Cd3MnMg4S4Te4 (Cm, monoclinic), +3% uniaxial strain along [010] / AM05 / net magnetic moment: 0.31 μB per atom
Mn-V-Rh compound Mn3VRh4 (Im-3m, cubic) / GGA-PBEsol / net magnetic moment: 1.68 μB per atom
GdVO4 (I41/amd), -1.6% uniaxial strain along [001] / r²SCAN / net magnetic moment: 1.17 μB per atom
Fe-Rh-Pd compound FeRh6Pd (Pmm2, orthorhombic) / HSE (remark: not the ground state) / net magnetic moment: 1.43 μB per atom
2H-vanadium disulfide (P63/mmc, hexagonal) / OFR2 / net magnetic moment: 0.31 μB per atom
VSe (P63/mmc), +2% biaxial strain in the (0001) plane / LDA (remark: not the ground state) / net magnetic moment: 1.23 μB per atom
Fe3CoPtNi (P4mm) / AM05 / net magnetic moment: 1.79 μB per atom
La3TiAl2O9 (P-3m1), +1.5% biaxial strain in the (11-20) plane / GGA-PBEsol / net magnetic moment: 0.06 μB per atom
Fe3CoAl4 (P4/mmm), at 4 GPa / GGA-PBEsol / net magnetic moment: 0.22 μB per atom
UAsS (I4/mmm) / r²SCAN / net magnetic moment: 0.85 μB per atom [experimental value: UAsS (P4/nmm): saturation moment per atom 0.39 μB (4.2 K, spontaneous moment from easy-axis magnetisation)]
CuP2MoSe6 (C2/c) / optPBE-vdW / net magnetic moment: 0.30 μB per atom
Bi2FeScO6 (bismuth iron scandium oxide) (P4/mmm, tetragonal), on the lattice of Bi2FeAlO6 / HSE / net magnetic moment: 0.10 μB per atom
NbCo4Ge3 (niobium cobalt germanide) (I4/mmm, tetragonal) / GGA-PBEsol / net magnetic moment: 0.30 μB per atom
W-Co compound WCo8 (I4/mmm, tetragonal) / r²SCAN / net magnetic moment: 1.39 μB per atom
Fe13Ge3 (iron germanide) (Pm-3m, cubic), -0.75% uniaxial strain along [110] / GGA-PBEsol / net magnetic moment: 1.53 μB per atom
Fe-Ru-Ni-Cu compound Fe2RuNi2Cu (C2, monoclinic), spins up-up-down / LDA / net magnetic moment: 0.22 μB per atom